Computed values

NiCo2Ir2ZnGa2 (space group P4mm, no. 99); MACE-MPA-0 (machine-learned potential); formation energy per atom -0.18 eV atom⁻¹
intermetallic YPdAu4 (space group Cmcm, no. 63); SevenNet-0 (machine-learned potential) (remark: doubtful: it relaxed to a cell whose proportions differ from the given one's by over 8%); formation energy per atom -0.54 eV atom⁻¹
zirconium platinum sulfide ZrPtS4 (space group P-1, no. 2); r2SCAN+D3(BJ); formation energy per atom -1.14 eV atom⁻¹
SrPdSn2 (space group Cmcm); DFT-PBEsol; formation energy per atom -0.72 eV atom⁻¹
iridium nickel silicide IrNiSi (space group P4/nmm, no. 129); TPSS (remark: doubtful: it includes the strain energy of another functional's geometry); formation energy per atom -0.52 eV atom⁻¹
silver aluminum sulfide Ag3AlS4 (space group I-42m, no. 121); hybrid DFT (HSE06) (remark: doubtful: it includes the strain energy of another functional's geometry); formation energy per atom -0.29 eV atom⁻¹
intermetallic Ta4RuCo7 (space group P2/m, no. 10); GAM (remark: doubtful: it includes the strain energy of another functional's geometry); formation energy per atom -0.04 eV atom⁻¹
lead tantalum oxide Pb2TaO4 (space group I4/mmm, no. 139); RPA@r2SCAN; formation energy per atom -1.87 eV atom⁻¹
intermetallic Ta4Mo3 (space group I4/mmm, no. 139); DFT (r2SCAN); formation energy per atom -0.17 eV atom⁻¹
Hf5Al2C3 (space group R-3m); MACE-MPA-0 (machine-learned potential); formation energy per atom -0.81 eV atom⁻¹
ScBiSeTe2 (space group R-3m, no. 166); mBEEF (remark: doubtful: it includes the strain energy of another functional's geometry); formation energy per atom -0.83 eV atom⁻¹
intermetallic Co2Fe2PtNi3 (space group I4mm, no. 107); DFT-PBEsol; formation energy per atom -0.05 eV atom⁻¹
Au3Cu3P2S8 (space group P1); DFT-PBEsol; formation energy per atom -0.17 eV atom⁻¹
iridium germanide IrGe (space group Pnma, no. 62); vdW-DF2; formation energy per atom -0.19 eV atom⁻¹; vs measured: formation enthalpy -66.21 kJ/mol (direct synthesis calorimetry)
intermetallic Pt2Cu7 (space group P-31m, no. 162); DFT-PBEsol; formation energy per atom -0.06 eV atom⁻¹
La5As4Sb (space group I4/mmm, no. 139); DFT-PBEsol; formation energy per atom -1.46 eV atom⁻¹
AsS2 (space group P2_1, no. 4); rev-vdW-DF2; formation energy per atom -0.20 eV atom⁻¹
intermetallic Sc2HfPd (space group P4/mmm, no. 123); DFT-PBEsol; formation energy per atom -0.41 eV atom⁻¹
intermetallic Hf2FeNi9 (space group P4/mmm, no. 123); hybrid DFT (HSE06); formation energy per atom -0.36 eV atom⁻¹
Pb5Ge4Sn (space group Imm2, no. 44); SCAN+rVV10 (remark: doubtful: it includes the strain energy of another functional's geometry); formation energy per atom 0.17 eV atom⁻¹
intermetallic Ti4Ru3Al (space group Pmmm, no. 47); DFT (LDA) (remark: doubtful: it includes the strain energy of another functional's geometry); formation energy per atom -0.65 eV atom⁻¹
InB3N2As2 (space group Pmm2, no. 25); PET-MAD-S 1.6+D3(BJ) (machine-learned potential); formation energy per atom 0.25 eV atom⁻¹
tantalum manganese gallium carbide TaMnGaC (space group P-6m2, no. 187); PET-OMat-S (machine-learned potential); formation energy per atom -0.33 eV atom⁻¹
intermetallic TaTiW2Co8 (space group P3m1, no. 156); WC (remark: doubtful: it includes the strain energy of another functional's geometry); formation energy per atom -0.13 eV atom⁻¹